Simulation summary

HfZrTi2O8 (Cmm2), +0.5% uniaxial strain along [100]
functional: DFT (PBEsol)
lowest Γ-point phonon frequency excluding acoustic modes (imaginary reported as negative): 38.95 cm⁻¹

PbZnI4 (P3m1), under biaxial strain of -2.4% in the (0001) plane
functional: PBE+D3(BJ)
directionally averaged hole effective mass (harmonic mean): 0.820 m₀
strain energy: 6.352 meV/atom
average in-plane stress (tensile positive): -1.207 GPa

ordered In0.5Ga1.5O3 (R3)
functional: SevenNet-l3i5 (machine-learned potential)
E_f: -1.7 eV/atom

ordered InP0.5As0.5 (R3m)
functional: DFT (PBE)
remark: without LO-TO splitting
ω_max(Γ): 288 cm⁻¹

GaIn4P5 (Imm2), at 0.5 GPa
functional: revTPSS
directionally averaged hole effective mass (harmonic mean): 0.157 m₀

ordered Ta0.5Nb0.5InSe2 (P-6m2), at p = 1.5 GPa
functional: DFT (PBEsol)
electronic DOS in a window of about ±0.4 eV centered on the Fermi energy: 0.366 states/eV per atom

ordered NbW0.75Mo0.25 (Pm)
functional: PET-MAD-S 1.6 (machine-learned potential)
mean atomic volume: 17 Å³/atom

ordered Al0.5Ga0.5As (P3m1), lattice fixed to that of AlGaP2
functional: GW (G₀W₀@LDA)
computed band gap: 1.6 eV

BiSbO4 (Cmmm)
functional: DFT (PBE)
directionally averaged hole effective mass (harmonic mean): 0.704 m₀

AgAu2Sn (Pmm2)
functional: DFT (PBEsol)
electronic DOS in a window of about ±0.2 eV centered on the Fermi energy: 0.288 states/eV per atom

ordered Hf0.25Zr0.75Se2 (Amm2)
functional: DFT (r2SCAN)
computed band gap: 0.7 eV

BaSnP2O8 (C2/m), +2.4% uniaxial strain along [001]
functional: DFT (PBE)
remark: doubtful
directionally averaged hole effective mass (harmonic mean): 2.571 m₀

Pb2TiSnO6 (P4mm), -2% uniaxial strain along [110]
functional: PBEsol0
computed band gap: 3.0 eV

Ga7P4As3 (R3)
functional: PET-MAD-S 1.6 (machine-learned potential)
E_f: -0.5 eV/atom

CaZnO2 (P-4m2), under biaxial strain of +0.75% in the (001) plane
functional: DFT (PBEsol)
mean atomic volume: 13 Å³/atom

Na2GeO3 (Cmc21), under biaxial strain of +1.5% in the (001) plane
functional: DFT (PBEsol)
mean atomic volume: 14 Å³/atom
expt.: unstrained Na2GeO3 (Cmc21): volume = 13.78 Å³/atom (diffraction)

CsAu3PCl (P3m1)
functional: DFT (LDA)
computed lowest direct band-gap energy E_dir: 0.676 eV

wurtzite AlAs, +3% biaxial (0001) strain at constant perpendicular cell length
functional: DFT (PBE)
computed lowest direct band-gap energy E_dir: 1.285 eV
expt.: unstrained AlAs (F-43m): smallest direct gap = 3.0 eV (298 K)

Cr2CoPb (Fm-3m), lattice fixed to that of Cr2CoGa
functional: DFT (PBE)
mean magnitude of the group velocity on the Fermi surface: 2.068 10⁵ m/s

Tl3AsSe3 (R3m)
functional: DFT (r2SCAN)
computed lowest direct band-gap energy E_dir: 0.995 eV
expt.: band gap = 1.3 eV

K2OsH5Br (I4mm)
functional: DFT (PBE)
remark: not the ground state; doubtful: the gap is so narrow that the bands may be inverted
average electron effective mass: 2.52 m₀

Sn5MgS6 (P4mm)
functional: DFT (LDA)
mean atomic volume: 23 Å³/atom

Y2HgZrO6 (P21/c)
functional: MACE-MPA-0+D3(BJ) (machine-learned potential)
bulk modulus: 72 GPa

cubic WC
functional: r2SCAN+D3(BJ)-ATM+SOC
remark: without LO-TO splitting
ω_max(Γ): 389 cm⁻¹

ordered Mg0.25Cd0.5Hg0.25Se (Cm)
functional: HSE06@PBE
computed lowest direct band-gap energy E_dir: 1.403 eV

fcc Ni
functional: DFT (PBE)
bulk modulus: 201 GPa
expt.: bulk modulus = 180 GPa (fcc, approximate value)

AlIn3O6 (R3), -3% biaxial strain in the (10-10) plane, other dimensions held
functional: DFT (PBE)
average in-plane stress (tensile positive): -12.35 GPa

alpha-MoB, -3.6% biaxial (110) strain at constant perpendicular cell length
functional: PET-OMAD-S (machine-learned potential)
strain energy: 64.52 meV/atom
average in-plane stress (tensile positive): -31.54 GPa

GaSbO4 (P3121)
functional: SevenNet-l3i5 (machine-learned potential)
lowest Γ-point phonon frequency excluding acoustic modes (imaginary reported as negative): 24.95 cm⁻¹

ordered Mg0.5Hg0.25Zn0.25S (Cm)
functional: PET-OMat-S (machine-learned potential)
lowest Γ-point phonon frequency excluding acoustic modes (imaginary reported as negative): 38.20 cm⁻¹

ordered PbZr0.5Ti0.5O3 (Amm2)
functional: SevenNet-0 (machine-learned potential)
remark: without LO-TO splitting
ω_max(Γ): 779 cm⁻¹

tausonite (SrTiO3)
functional: r2SCAN+rVV10
computed band gap: 2.2 eV
expt.: band gap = 3.2 eV (powder, photoelectrochemical photocurrent spectrum)